- lutetium ruthenium oxide (Lu2Ru2O7) [Fd-3m]: DFT-HSE06 calculated E_gap 1.56 eV
- thallium monosulfide [P6_3/mmc]: DFT-HSE06 calculated E_gap 1.13 eV; vs measured: TlS (I4/mcm): band gap = 0.9 eV
- TiRu2Zn [Fm-3m]: DFT-PBEsol calculated E_gap 0.00 eV
- calcium beryllium nitride (Ca2BeN2) [I4/mmm]: DFT-HSE06 calculated E_gap 2.02 eV
- La2O2Br [P4/nmm]: r²SCAN+rVV10 calculated E_gap 0.00 eV
- Rb2Cu2TiS4 [P42/mcm]: DFT-HSE06 calculated E_gap 2.63 eV; vs measured: band gap = 2.19 eV (optical absorption)
- Rb2LaSbSe4 [Cm]: DFT-HSE06 calculated E_gap 1.04 eV
- L10 TaIr: DFT-r2SCAN calculated E_gap 0.00 eV
- Rb2PtI6 [Fm-3m]: DFT-HSE06 calculated E_gap 1.02 eV; vs measured: band gap = 1.33 eV (powder)
- B1 manganese(II) oxide: r²SCAN+rVV10 calculated E_gap 1.68 eV; vs measured: band gap = 3.6 eV
- LuBrF2 [Cmcm]: HSE06+D3 calculated E_gap 5.59 eV
- Li4Cu6PS5 [P-6m2]: DFT-r2SCAN calculated E_gap 0.00 eV